Calculated properties

| Formula | Symmetry | Case | Theory | Average volume per atom [A^3/atom] | expt. |
|---|---|---|---|---|---|
| Dy2Co3Zn3Ge3 | P-62m | - | PBE | 16 | - |
| ScInGaAlS6 | R3 | - | PET-OMAD-S+D3(BJ) (machine-learned potential) | 19 | - |
| Ni2CoPd | P-6m2 | - | PBE | 12 | - |
| CoCu | P3m1 | - | MACE-MPA-0 (machine-learned potential) | 11 | - |
| Ba2BiTaO6 | P4/mmm | - | SevenNet-0 (machine-learned potential) | 16 | - |
| Ta2NbN3 | P-3m1 | - | PBEsol | 11 | - |
| HfTaCSi | R3m | - | r2SCAN | 15 | - |
| IrAl | P3m1 | - | PET-OMat-S (machine-learned potential) | 15 | - |
| hexagonal ZnS | - | - | revPBE+D3 | 19 | volume = 19.81 Å³/atom (diffraction) |
| rocksalt HfC | Fm-3m | uniaxially strained by -1% along [001] | PBEsol | 12 | - |
| B2 CoAl | Pm-3m | - | CHGNet 0.3.0 (machine-learned potential) | 12 | - |
| NiFeSeTe | Pmm2 | - | rev-vdW-DF2 | 20 | - |
| YNiAl3 | Pnma | - | PBE | 18 | - |
| InGaSTe | Pm | +2.4% (001) biaxial strain | PBE | 32 | - |
| Hg4SSeTe2 | P3m1 | - | PBEsol | 31 | - |
| cubic PbTiO3 | Pm-3m | started as Pmmm | SevenNet-0 (machine-learned potential) | 13 | PbTiO3 (P4mm): volume = 12.67 Å³/atom (158 K, diffraction) |